Calculated properties

Q: What does DFT-r2SCAN give for AgBSe₂ (I4̄2d)?
A: The volume per atom is 19.1 Å³/atom.

Task: estimate the DFT-r2SCAN result for Rb₃Bi₂F₉ (rubidium bismuth fluoride) (P3̄m1).
Answer: volume per atom 22.0 Å³/atom

Q: What does DFT-r2SCAN give for the Ni-Al compound Ni₁₂Al (R3̄)?
A: The volume per atom is 10.7 Å³/atom.

Task: estimate the r2SCAN+U result for MnO(SeO₄) (C2/c).
Answer: volume per atom 12.0 Å³/atom

Task: estimate the DFT-PBE result for Cr3Ir (Pm-3n).
Answer: volume per atom 12.7 Å³/atom
Experimentally, Cr3Ir (Pm-3n) has a volume of 12.71 Å³/atom (diffraction).

Q: What does r2SCAN+rVV10 give for LuYCu2Te4 (P2/m)?
A: The volume per atom is 27.2 Å³/atom.

Task: estimate the r2SCAN+D4 result for ScNbSe₂I₅ (F222).
Answer: volume per atom 35.6 Å³/atom

Q: What does DFT-r2SCAN give for TlMnScSe3 (R3m)?
A: The volume per atom is 25.9 Å³/atom.